Simulation summary

* LiCrO3F (space group P63mc): DFT-HSE06 theoretical electronic band gap 3.83 eV
* InGeTe3 (space group R-3): DFT-HSE06 theoretical electronic band gap 1.14 eV
* KAlPoTe (space group I212121): HSEsol theoretical electronic band gap 2.30 eV
* K2Fe4O7 (space group P-31m): r²SCAN+U theoretical electronic band gap 2.33 eV; vs experiment: optical gap = 1.44 eV (powder, UV-visible diffuse reflectance)
* Cd2V2O7 (space group C2/m): DFT-HSE06 theoretical electronic band gap 3.95 eV
* K2Co(CO3)2 (space group P21): r²SCAN+rVV10 theoretical electronic band gap 1.60 eV
* BPO4 (space group Pc): DFT-HSE06 theoretical electronic band gap 9.09 eV
* RbLa3O5 (space group R3m): DFT-HSE06 theoretical electronic band gap 4.63 eV
* Sr2As2O2Se3 (space group C2/c): DFT-HSE06 theoretical electronic band gap 2.28 eV
* NaBa2LaTe4 (space group I-42d), non-spin-polarized: r²SCAN+rVV10 theoretical electronic band gap 1.62 eV
* Cu2HfCl4F2 (space group Fmmm): r²SCAN+rVV10 theoretical electronic band gap 0.79 eV
* KAlSi2S6 (space group P1): DFT-r2SCAN theoretical electronic band gap 3.69 eV
* NaBeAs (space group P63/mmc): HSEsol theoretical electronic band gap 1.93 eV
* TaNbN (space group P31m): DFT-PBEsol theoretical electronic band gap 0.00 eV
* CuBS2 (space group P21/c): DFT-HSE06 theoretical electronic band gap 2.55 eV; vs experiment: CuBS2 (I-42d): optical gap = 3.61 eV (at an unstated temperature, by diffuse reflectance, on a powder)
* ZrRhSn (space group P-62m): DFT-r2SCAN theoretical electronic band gap 0.00 eV
* Rb2AgAuI6 (space group C2/m): r²SCAN+rVV10 theoretical electronic band gap 0.81 eV
* NaTl2Bi (space group P4/mmm): DFT-r2SCAN theoretical electronic band gap 0.00 eV
* Sr2Re6S11 (space group R-3c): DFT-HSE06 theoretical electronic band gap 2.13 eV
* RbAuF2 (space group I4/mcm): DD-r²SCANH with spin-orbit coupling theoretical electronic band gap 4.56 eV
* Lu3TaO7 (space group R3m): r²SCANh theoretical electronic band gap 5.13 eV
* Ti8O (space group P-3m1): DFT-PBE theoretical electronic band gap 0.00 eV
* Li3LaP2 (space group P-3m1), start: HSE06: GW (G0W0@HSE06) theoretical electronic band gap 1.16 eV
* Na2BaCu2As2 (space group Pm): DFT-HSE06 theoretical electronic band gap 1.20 eV
* LaB3O6 (space group C2/c): DFT-HSE06 theoretical electronic band gap 7.34 eV
* CaLa3C6 (space group R3c): DFT-r2SCAN theoretical electronic band gap 0.00 eV
* SrCaPb (space group F-43m): DFT-r2SCAN theoretical electronic band gap 0.85 eV
* Rb2AgPS4 (space group P-1): DFT-HSE06 theoretical electronic band gap 3.45 eV; vs experiment: band gap = 2.6 eV (298 K, diffuse reflectance)
* Li3MgCd2P3 (space group I-4m2): DFT-HSE06 theoretical electronic band gap 1.96 eV
* Pt2ZrS6 (space group P-31m): HSE06+D3 theoretical electronic band gap 1.78 eV
* ScAuSi (space group P-6m2): DFT-r2SCAN theoretical electronic band gap 0.00 eV
* CsFe2F7 (space group Immm): r²SCAN+U theoretical electronic band gap 3.95 eV